Formula	Space group	measured	Theory	Bulk modulus [GPa]
pyrite FeS₂	-	bulk modulus = 147 GPa (pyrite, single crystal, 298 K, derived from single-crystal elastic constants)	r2SCANh	142
tetragonal Ni₃P	I4̄, no. 82	bulk modulus = 195 GPa (schreibersite, 298 K, isothermal, third-order Birch-Murnaghan fit, powder and single-crystal data, synchrotron XRD compression)	PBE+U	165
cubic B₆Y	Pm3̄m, no. 221	bulk modulus = 165.9 GPa (cubic CaB6-type, 300 K, synchrotron X-ray diffraction in diamond anvil cell)	HSE06+D3	188
β-Ga2O3	C2/m	bulk modulus = 185 GPa (β, Voigt average from measured single-crystal stiffnesses)	PET-OMat, Reuss's bound at 300 K, on a structure that the potential relaxed and DFT didn't	147
ReB4	P63/mmc	-	r2SCAN, Reuss's bound at 300 K	300
thenardite-type Cd₂O₄Si	-	bulk modulus = 119.5 GPa (thenardite structure, high-pressure structure refinement)	optB88-vdW	120
delafossite CrCuO₂	-	bulk modulus = 156.7 GPa (powder, high-pressure X-ray diffraction)	HSE06 hybrid DFT	172
colquiriite AlCaF₆Li	-	-	HSE06+D3	76